Calculated properties

| crystal | space group | system | method | remark | result | observed |
|---|---|---|---|---|---|---|
| rock-salt SnSe | Fm-3m | [001] axis strained uniaxially by +1.5% | r²SCAN | - | V/N 28 Å3/atom | unstrained SnSe (Fm-3m): volume = 27.27 Å³/atom (diffraction) |
| LiSbO2 | P4mm | -1.6% uniaxial strain along [110] | rev-vdW-DF2 | - | frequency of the lowest Γ-point optical mode (negative values denote imaginary frequencies) 251.0 cm-1 | - |
| HfPtSe4 | P2/m | - | LDA | - | V/N 22 Å3/atom | - |
| YInGa2N4 | Pmmm | - | GGA-PBEsol | doubtful | DOS near E_F (about ±0.2 eV) 0.127 states/eV per atom | - |
| h-BN | P63/mmc | -1.6% uniaxial strain along [1-100] | rVV10 | - | cell parameter a 2.491 Å; length of lattice vector c 6.647 Å; crystallographic density D_x 2.284 g/cc; average distance from each atom to its closest neighbor 1.437 Å; shortest B–X distance (X in the first shell) 1.437 Å; distance from B to its farthest first-shell neighbor 1.450 Å | unstrained BN (hexagonal, P63/mmc): a = 2.5, c = 6.66 Å (298 K), density = 2.29 g/cm³ (specific gravity, displacement) |
| ordered Hf0.5Zr0.5O2 | Cmmm | [001] axis strained uniaxially by -0.8% | HSE06@PBE | - | computed E_g 5.6 eV | - |
| LiInTe2 | P3m1 | - | LDA | doubtful | Voigt–Reuss–Hill shear modulus 8.23 GPa; modulus of elasticity (Hill average) 22.43 GPa; elastic stiffness constant C11 45.84 GPa; elastic stiffness constant C12 30.22 GPa; elastic stiffness constant C13 14.57 GPa; elastic stiffness constant C33 40.76 GPa | - |
| monoclinic In2Ge2O7 | - | +1.2% (010) biaxial strain | PBE+D3 | - | harmonic mean of the directional hole effective masses 1.120 m0 | - |
| NiPS3 | C2/m | [100] axis strained uniaxially by +3% | LDA | not the ground state | net magnetization 0.0 μB/atom | - |
| MgZnSi2O6 | R3 | - | MACE-MPA-0+D3(BJ) (machine-learned potential) | - | V/N 9 Å3/atom | - |
| Cd2VO4 | Fmmm | in the Cd2MnO4 lattice | GGA-PBEsol | - | average distance from each atom to its closest neighbor 1.958 Å; ⟨d_NN⟩ (V site, 6-fold coordination) 1.866 Å | - |
| La2NiAlO6 | C2/m | - | optB88-vdW | - | net magnetization 0.1 μB/atom | - |
| GeSiO4 | C2 | -1.2% uniaxial strain along [100] | optB88-vdW | - | computed E_g 4.2 eV | - |
| kalsilite (KAlSiO4) | P6_3 | - | SevenNet-l3i5 (machine-learned potential) | - | V/N 15 Å3/atom | volume = 14.35 Å³/atom (diffraction) |
| ordered InBr0.5I0.5 | Cm | -2% (001) biaxial strain | LDA | - | distance from Br to its farthest first-shell neighbor 3.265 Å; ε_⊥ (normal to the (001) plane) 2.200 % | - |
| InSbSTe2 | - | sheet, on the lattice of BiSbSTe2 | PBE+SOC | doubtful | ionisation energy 5.5 eV | - |